Formula  Symmetry  Case  Theory  Remark  Result  experimental value
fcc metallic lead  -  -  r2SCAN meta-GGA  -  density of states within about 0.2 eV of the Fermi level 0.487 states/eV per atom; mean Fermi velocity 14.54 10⁵ m/s  -
sinoite (disilicon dinitride oxide)  -  +1% uniaxial strain along [010]  SevenNet-0 (machine-learned potential)  -  volume 12.2 Å³ per atom  unstrained Si2N2O (Cmc21): volume = 11.70 Å³/atom (diffraction)
GeSnO4  Pmn21, No. 31  -  GGA-PBE  -  computed smallest direct gap 1.352 eV  -
GeZrTi2O8  Imm2  -  GGA-PBE  -  computed band gap 1.49 eV  -
AgSbBr4  P3m1, No. 156  -  PBE+D3(BJ)  -  electron effective mass 2.17 electron masses  -
α-germanium  -  -  DFT-LDA  -  volume 22.2 Å³ per atom  volume = 22.64 Å³/atom (298 K, diffraction)
Ga3N2P  P3m1, No. 156  -3% biaxial strain in the (0001) plane  PET-OMAD-S (machine-learned potential)  -  energy relative to the unstrained cell 19.99 meV/atom; mean in-plane stress, positive in tension -7.776 GPa  -
KNaCl2  P-3m1  -  GGA-PBE  -  volume 27.5 Å³ per atom  -
Cs2PtI6 (cesium hexaiodoplatinate)  Fm-3m, No. 225  +2.4% biaxial strain in the (001) plane  r2SCAN meta-GGA  -  energy relative to the unstrained cell 1.936 meV/atom; mean in-plane stress, positive in tension 0.292 GPa  -
SiPdGe  P4/nmm, No. 129  -  MACE-MPA-0 (machine-learned potential)  -  formation energy 0.01 eV per atom  -
Sr3NdV2O9  P63/mmc, No. 194  -  PBE+U  -  volume 14.5 Å³ per atom  -
LaYAl2O6  R32, No. 155  -  GGA-PBEsol  doubtful  hole mass (harmonic mean over directions) 0.979 m_e  -